At the CHGNet 0.3.0 (machine-learned potential) level, NaCl-type strontium oxide shows a volume of 17.6 Å3/atom. In experiments on it, the volume is 17.18 Å³/atom (diffraction).
According to PBE, HT-lithium cobalt oxide (+1% equibiaxial strain in (0001)) has a volume of 8.3 Å3/atom. As measured, unstrained LiCoO2 (R-3m) has a volume of 8.06 Å³/atom (diffraction).